Relaxed structures from a DFT study of Co on Zr's site in Pb2ZrTiO6 (R3m)

They can include metastable forms and reference structures, such as a clean host or a free molecule. Learned potentials proposed many of the starting structures, and made any amorphous part.

A periodic cell (1 Co, 36 O, 12 Pb, 6 Ti and 5 Zr atoms, charge +4, net moment 7 μB), relaxed in HSE06 with forces of up to 0.13 eV/Å left:
60
Lattice="5.7339 -6.621 -4.7477 -2.867 8.2762 -4.7477 5.7339 6.621 4.7477" pbc="T T T"
O 3.14 0.105 -7.672
O 4.092 2.804 -7.625
Ti 2.799 1.627 -6.237
O 4.413 1.004 -5.415
O 4.411 5.635 -5.382
O 1.553 5.991 -5.372
O 5.512 -1.666 -5.295
O 2.705 3.342 -5.338
O 7.249 5.951 -5.277
Pb 5.675 3.338 -4.913
Pb 0.137 3.263 -4.797
Zr 5.681 0.096 -3.913
Zr 8.656 4.929 -3.882
Zr 2.871 5.009 -3.821
O 1.198 9.03 -2.979
O 3.363 -3.135 -2.918
O 6.971 -1.203 -2.891
O 3.853 -0.239 -2.897
O 0.742 1.519 -2.857
O 6.006 1.788 -2.935
O 4.381 4.077 -2.94
O 3.05 6.849 -2.869
O 4.057 9.432 -2.872
O 1.302 4.265 -2.826
O 7.086 4.275 -2.81
O 7.139 8.889 -2.848
Pb 8.588 1.696 -2.494
Pb 5.809 6.489 -2.527
Pb -0.045 6.719 -2.498
Pb 2.751 11.431 -2.451
Pb 5.769 -3.237 -2.326
Pb 2.716 1.455 -2.066
Ti 5.77 3.293 -1.606
Ti 2.815 -1.76 -1.478
Ti -0.033 3.419 -1.457
Ti 8.662 -1.6 -1.449
Ti 2.953 8.176 -1.398
O 4.264 2.288 -0.877
O 10.13 2.329 -0.62
O 5.564 4.932 -0.574
O 7.297 7.25 -0.6
O 1.523 7.354 -0.558
O 2.638 9.956 -0.635
O 4.487 12.155 -0.553
O 2.531 -0.07 -0.532
O 8.378 -0.032 -0.502
O 7.171 2.613 -0.544
O 1.548 2.653 -0.529
O 4.373 7.637 -0.429
Pb 5.788 0.111 -0.073
Pb 2.817 4.747 -0.098
Pb 8.518 4.948 -0.131
Zr 8.673 1.679 0.867
Zr 5.702 6.444 0.866
Co 2.658 1.649 0.978
O 3.296 3.343 1.787
O 4.364 10.425 1.846
O 7.028 5.232 1.87
O 4.08 5.96 1.947
Pb 5.733 6.638 4.668

A periodic cell (1 Co, 36 O, 12 Pb, 6 Ti and 5 Zr atoms, charge +3, net moment 4 μB), relaxed in HSE06 with forces of up to 0.16 eV/Å left:
60
Lattice="5.7339 -6.621 -4.7477 -2.867 8.2762 -4.7477 5.7339 6.621 4.7477" pbc="T T T"
O 4.238 2.589 -7.65
Ti 2.75 1.649 -6.224
O 7.318 5.728 -5.51
O 4.338 0.873 -5.406
O 4.46 5.674 -5.352
O 1.553 5.873 -5.393
O 2.89 3.308 -5.267
O 5.572 -1.758 -5.172
Pb 3.045 -1.501 -4.91
Pb 5.483 3.317 -4.875
Zr 5.885 0.025 -3.89
Zr 2.789 4.949 -3.872
Zr 8.583 5.011 -3.873
O 3.073 -2.97 -2.976
O 5.966 1.847 -3.01
O 4.373 4.179 -2.911
O 3.042 6.812 -2.933
O 8.665 6.793 -2.913
O 4.113 -0.328 -2.836
O 1.282 4.19 -2.813
O 7.038 4.32 -2.808
O 1.467 9.034 -2.806
O 7.202 9.17 -2.801
O 3.998 9.74 -2.809
O 7.18 -0.973 -2.746
O 1.54 -0.544 -2.616
Pb 8.82 1.716 -2.569
Pb -0.18 6.799 -2.55
Pb 5.628 6.374 -2.521
Pb 5.79 -3.353 -2.432
Pb 2.36 10.975 -2.25
Pb 2.835 1.202 -2.047
Ti 5.879 3.227 -1.64
Ti -0.021 3.417 -1.592
Ti 2.822 -1.821 -1.473
Ti 8.545 -1.492 -1.472
Ti 2.834 8.067 -1.464
O 4.309 2.292 -0.894
O 1.499 2.29 -0.797
O 10.083 2.384 -0.583
O 7.221 2.562 -0.634
O 1.511 7.245 -0.605
O 4.359 7.525 -0.616
O 4.412 12.243 -0.582
O 5.574 4.908 -0.478
O 7.233 7.431 -0.501
O 8.582 -0.064 -0.377
O 2.771 9.827 -0.432
O 2.96 -0.115 -0.332
Pb 3.15 4.631 -0.17
Pb 5.537 -0.003 -0.105
Pb 11.386 0.153 -0.076
Pb 5.632 9.787 -0.145
Zr 8.612 1.808 0.838
Zr 5.711 6.565 0.896
Co 2.77 1.466 0.962
O 3.357 3.213 1.623
O 5.576 8.424 1.752
O 4.134 5.878 1.903
O 4.295 10.731 1.976

A periodic cell (1 Co, 36 O, 12 Pb, 6 Ti and 5 Zr atoms, charge +2, net moment 7 μB), relaxed in HSE06 with forces of up to 0.19 eV/Å left:
60
Lattice="5.7339 -6.621 -4.7477 -2.867 8.2762 -4.7477 5.7339 6.621 4.7477" pbc="T T T"
O 4.226 2.49 -7.63
Ti 2.799 1.651 -6.158
O 7.108 5.734 -5.353
O 5.671 -1.664 -5.348
O 4.246 0.774 -5.302
O 1.399 5.791 -5.315
O 4.289 5.793 -5.302
O 2.849 3.244 -5.243
Pb 3.105 -1.616 -4.86
Pb 5.728 -6.596 -4.756
Pb 5.73 3.364 -4.836
Pb 0.02 3.332 -4.718
Zr 5.823 0.016 -3.869
Zr 2.862 5.039 -3.898
Zr 8.576 4.979 -3.902
O 1.264 9.175 -3.049
O 4.322 -1.008 -2.907
O 7.247 -1.031 -2.877
O 5.646 1.733 -2.858
O 1.317 4.102 -2.852
O 4.289 4.07 -2.86
O 7.024 4.125 -2.866
O 8.595 6.728 -2.899
O 2.758 6.777 -2.869
O 4.115 9.108 -2.875
O 7.242 9.034 -2.842
Pb 5.752 -3.096 -2.454
Pb 8.825 1.828 -2.472
Pb 3.138 1.896 -2.515
Pb 5.828 6.543 -2.412
Pb 0.051 6.583 -2.392
Pb 2.839 11.45 -2.45
Ti 2.808 -1.825 -1.597
Ti 8.606 -1.571 -1.466
Ti 5.808 3.31 -1.462
Ti 2.942 8.207 -1.45
Ti 0.112 3.268 -1.445
O 4.302 2.517 -0.584
O 1.402 7.436 -0.602
O 2.752 9.896 -0.607
O 4.299 12.319 -0.585
O 2.83 -0.037 -0.501
O 8.63 -0.026 -0.516
O 1.44 2.489 -0.462
O 7.145 2.472 -0.545
O 10.039 2.496 -0.527
O 5.679 4.979 -0.545
O 4.254 7.437 -0.51
O 7.138 7.414 -0.544
Pb 3.085 4.927 -0.069
Pb 5.652 0.148 -0.031
Co 2.837 1.674 0.723
Zr 8.607 1.617 0.891
Zr 5.822 6.585 0.965
O 2.857 3.33 1.869
O 8.567 3.376 1.9
O 4.228 5.718 1.887
O 5.676 8.356 1.932
O 4.276 10.633 1.868
O 7.309 5.783 1.993

A periodic cell (1 Co, 36 O, 12 Pb, 6 Ti and 5 Zr atoms, charge +1, net moment 6 μB), relaxed in HSE06 with forces of up to 0.17 eV/Å left:
60
Lattice="5.7339 -6.621 -4.7477 -2.867 8.2762 -4.7477 5.7339 6.621 4.7477" pbc="T T T"
O 4.285 2.506 -7.684
Ti 2.788 1.618 -6.177
O 4.296 0.882 -5.355
O 5.676 -1.644 -5.335
O 2.835 3.317 -5.307
O 1.458 5.841 -5.337
O 4.349 5.762 -5.315
O 7.184 5.815 -5.348
Pb 5.713 3.312 -4.819
Pb 2.954 -1.664 -4.731
Pb -0.004 3.34 -4.726
Zr 5.814 0.001 -3.869
Zr 2.866 4.975 -3.871
Zr 8.58 4.995 -3.899
O 7.265 -0.99 -2.864
O 4.225 -0.794 -2.879
O 5.745 1.76 -2.892
O 7.076 4.113 -2.884
O 1.287 4.173 -2.872
O 4.384 4.162 -2.855
O 8.58 6.745 -2.884
O 2.812 6.767 -2.892
O 1.363 9.046 -2.929
O 4.149 9.099 -2.871
O 7.316 9.108 -2.883
Pb 5.659 -3.303 -2.413
Pb 2.989 1.579 -2.369
Pb 8.676 1.896 -2.447
Pb 0.038 6.513 -2.38
Pb 5.712 6.452 -2.437
Ti 2.849 -1.627 -1.456
Ti 0.051 3.26 -1.46
Ti 5.752 3.28 -1.481
Ti 8.565 -1.559 -1.45
Ti 2.936 8.233 -1.448
O 4.362 2.458 -0.606
O 7.202 2.499 -0.568
O 10.039 2.486 -0.564
O 5.721 4.967 -0.564
O 1.44 7.423 -0.585
O 2.795 9.906 -0.596
O 2.895 0.041 -0.545
O 8.634 -0.032 -0.51
O 1.423 2.497 -0.546
O 4.293 7.444 -0.54
O 7.173 7.438 -0.526
O 4.341 12.42 -0.537
Pb 11.397 -0.031 -0.038
Pb 5.636 0.054 -0.047
Pb 2.948 4.802 -0.01
Co 2.736 1.667 0.814
Zr 8.575 1.661 0.928
Zr 5.744 6.601 0.917
O 2.992 3.167 1.749
O 8.682 3.422 1.889
O 4.236 5.643 1.872
O 7.235 5.719 1.922
O 5.717 8.367 1.894
O 4.302 10.651 1.858
Pb 5.648 3.378 2.298

A periodic cell (1 Co, 36 O, 12 Pb, 6 Ti and 5 Zr atoms, net moment 5 μB), relaxed in HSE06 with forces of up to 0.17 eV/Å left:
60
Lattice="5.7339 -6.621 -4.7477 -2.867 8.2762 -4.7477 5.7339 6.621 4.7477" pbc="T T T"
O 4.327 2.451 -7.669
Ti 2.803 1.637 -6.187
O 4.291 0.87 -5.36
O 7.135 5.741 -5.356
O 5.734 -1.657 -5.33
O 2.827 3.307 -5.31
O 4.337 5.75 -5.323
O 1.471 5.854 -5.336
Pb 5.755 3.345 -4.785
Pb 2.926 -1.636 -4.718
Pb 0.02 3.285 -4.724
Zr 5.791 0.025 -3.87
Zr 2.883 4.965 -3.877
Zr 8.62 5.003 -3.932
O 7.258 -0.97 -2.874
O 4.265 -0.843 -2.893
O 5.773 1.774 -2.877
O 1.306 4.134 -2.889
O 4.4 4.139 -2.852
O 7.098 4.132 -2.893
O 2.789 6.724 -2.866
O 8.511 6.757 -2.907
O 1.486 9.106 -2.926
O 7.353 9.144 -2.91
O 4.228 9.061 -2.813
Pb 5.657 -3.22 -2.422
Pb 8.669 1.893 -2.448
Pb 5.801 6.471 -2.434
Pb 0.153 6.664 -2.421
Pb 2.845 1.591 -2.333
Ti 2.809 -1.657 -1.47
Ti 0.028 3.308 -1.467
Ti 5.741 3.28 -1.489
Ti 2.94 8.238 -1.475
Ti 8.577 -1.568 -1.448
O 1.423 2.482 -0.567
O 4.37 2.488 -0.568
O 7.205 2.5 -0.563
O 10.046 2.483 -0.571
O 5.756 4.975 -0.569
O 1.424 7.445 -0.59
O 7.155 7.454 -0.556
O 2.811 9.907 -0.571
O 8.682 -0.042 -0.497
O 2.925 0.055 -0.538
O 4.273 7.445 -0.521
O 4.383 12.467 -0.474
Pb 11.381 0.016 -0.046
Pb 5.492 0.06 -0.019
Pb 2.857 4.796 -0.008
Co 2.798 1.634 0.874
Zr 8.565 1.669 0.92
Zr 5.707 6.56 0.917
O 2.934 3.209 1.746
O 8.671 3.431 1.893
O 4.212 5.658 1.889
O 7.298 5.804 1.915
O 5.74 8.348 1.876
O 4.299 10.626 1.869
Pb 5.378 3.055 2.181

A periodic cell (36 O, 12 Pb, 6 Ti and 6 Zr atoms), relaxed in HSE06:
60
Lattice="5.7339 -6.621 -4.7477 -2.867 8.2762 -4.7477 5.7339 6.621 4.7477" pbc="T T T"
Pb 2.881 1.656 -9.472
O 4.245 2.398 -7.61
Ti 2.878 1.639 -6.209
O 5.734 -1.686 -5.315
O 4.309 0.811 -5.308
O 2.887 3.285 -5.307
O 1.457 5.782 -5.31
O 4.327 5.774 -5.299
O 7.177 5.773 -5.314
Pb 2.91 -1.684 -4.734
Pb 5.744 3.302 -4.723
Pb 2.888 8.25 -4.724
Zr 8.618 4.95 -3.856
Zr 5.767 -0.013 -3.846
Zr 2.875 4.936 -3.836
O 4.245 -0.881 -2.867
O 7.256 -0.93 -2.867
O 5.742 1.74 -2.864
O 1.342 4.071 -2.859
O 4.395 4.078 -2.856
O 7.094 4.086 -2.873
O 2.885 6.699 -2.866
O 8.618 6.694 -2.863
O 1.533 9.027 -2.867
O 4.235 9.048 -2.86
O 7.276 9.037 -2.865
Pb 5.745 -3.299 -2.395
Pb 2.901 1.583 -2.397
Pb 8.697 1.696 -2.397
Pb 0.004 6.643 -2.397
Pb 5.774 6.554 -2.395
Pb 2.843 11.54 -2.4
Ti 2.878 -1.696 -1.468
Ti 8.614 -1.668 -1.46
Ti 0.046 3.3 -1.467
Ti 5.754 3.272 -1.465
Ti 2.895 8.241 -1.467
O 2.89 -0.023 -0.573
O 8.625 -0.03 -0.56
O 10.067 2.447 -0.567
O 1.449 2.463 -0.557
O 4.341 2.455 -0.553
O 7.194 2.482 -0.563
O 5.753 4.942 -0.568
O 1.454 7.421 -0.568
O 4.303 7.428 -0.554
O 7.189 7.434 -0.559
O 2.871 9.906 -0.574
O 4.342 12.383 -0.556
Pb 2.891 4.953 0.03
Pb 5.738 9.892 0.019
Zr 2.885 1.631 0.899
Zr 8.619 1.629 0.903
Zr 5.761 6.581 0.904
O 2.909 3.377 1.885
O 8.649 3.394 1.882
O 4.234 5.72 1.88
O 7.278 5.719 1.886
O 5.758 8.34 1.877
O 4.364 10.641 1.879
